Calculated properties

intermetallic TiCo₂Al₂ (I4/mmm, #139), pressure: 4 GPa
functional: DFT (r2SCAN)
remark: doubtful
lowest zone-center optical phonon frequency (negative if imaginary): 172.6 cm^-1

VZr₃Ti₂N₆ (vanadium zirconium titanium nitride) (P-3m1, #164)
functional: DFT-PBEsol
cell volume per atom: 10.4 Å^3/atom

MgCaSeS (Amm2, #38)
functional: TM
remark: doubtful
m_h* (harmonic average over directions): 0.852 m_0

Ga₃P₂Sb (Cm, #8)
functional: PET-OMAD-S (machine-learned potential)
lowest zone-center optical phonon frequency (negative if imaginary): 48.22 cm^-1

indium(II) selenide (C2/m, #12), ε_biax = -0.75% in the (100) plane
functional: optB88-vdW
remark: doubtful: it relaxed to a cell whose proportions differ from the given one's by over 8%
strain energy: 0.577 meV atom⁻¹
direction-averaged in-plane stress σ_ip (positive for tension): -0.410 GPa

intermetallic Ti₃HfCu₂ (P4/mmm, #123)
functional: PET-OMat-S (machine-learned potential)
cell volume per atom: 16.3 Å^3/atom

PbZn₃Te₄ (lead zinc telluride) (R3m, #160)
functional: MACE-MPA-0+D3(BJ) (machine-learned potential)
formation enthalpy: -0.29 eV per atom

intermetallic MnRh₂Al₃ (P4/mmm, #123), ε_biax = +1% in the (110) plane
functional: DFT (r2SCAN)
remark: without LO-TO splitting
maximum zone-center phonon frequency (no LO-TO splitting): 389 cm^-1

BaCu4As2 (Cmmm), -1.2% biaxial strain in the (100) plane
functional: DFT (r2SCAN)
cell volume per atom: 18.1 Å^3/atom
expt.: unstrained BaCu4As2 (R-3m): volume 18.09 Å³/atom (diffraction)

NaInS₂ (sodium indium sulfide) (P-3m1, #164)
functional: DFT-PBEsol
B_0: 51 GPa

Al₂STe₂ (Imm2, #44)
functional: DFT (r2SCAN)
formation enthalpy: -0.76 eV per atom

AuCdI₃ (gold cadmium iodide) (C2/m, #12)
functional: PBEsol+D3(BJ)
remark: doubtful
m_h* (harmonic average over directions): 1.149 m_0

Pt4S5Se3 (Pm)
functional: vdW-DF-C09
remark: doubtful: it includes the strain energy of another functional's geometry
formation enthalpy: -0.47 eV per atom

Cd2Zn3Se3Te2 (R3m), +1% biaxial strain in the (11-20) plane, other dimensions held
functional: HISS+SOC
calculated energy gap: 0.89 eV

Pb₅Ge₂Si₃ (Imm2, #44)
functional: rSCAN
DOS within ~0.2 eV of E_F: 0.372 states/eV per atom

ScAl₅N₆ (scandium aluminum nitride) (P-4m2, #115), biaxially strained by +1.6% in the (110) plane, cell otherwise fixed
functional: hybrid DFT (HSE06)
calculated energy gap: 3.82 eV

intermetallic HfTiZnGa (I-4m2, #119)
functional: DFT (r2SCAN)
unit-cell parameter a: 4.144 Å
c lattice constant: 7.732 Å
ρ_calc: 9.040 g/cc
mean distance to the closest neighbouring atom: 2.834 Å

rock salt calcium polonide
functional: DD-PBE0
calculated energy gap: 2.18 eV

LaMn2Si2 (I4/mmm)
functional: WC
calculated energy gap: 0.00 eV

Ca₃Ga₂O₆ (calcium gallium oxide) (I4/mmm, #139), pressure: 6 GPa
functional: MN12-SX
calculated energy gap: 3.59 eV

HfSn₂Te₆ (hafnium tin telluride) (P-3m1, #164), ε_biax = +1% in the (0001) plane
functional: r2SCAN+D3(BJ)
remark: without LO-TO splitting
maximum zone-center phonon frequency (no LO-TO splitting): 195 cm^-1

Ag₂HgSnS₄ (silver mercury tin sulfide) (I-42m, #121), +0.5% uniaxial strain parallel to [001]
functional: HISS
cell volume per atom: 24.6 Å^3/atom

Ga₃In₃As₂P₄ (Pmm2, #25)
functional: hybrid DFT (HSE06)
calculated E_g (direct): 1.352 eV
m_h* (harmonic average over directions): 0.180 m_0

PtSiS3 (C2/m)
functional: r2SCAN+rVV10
calculated energy gap: 1.79 eV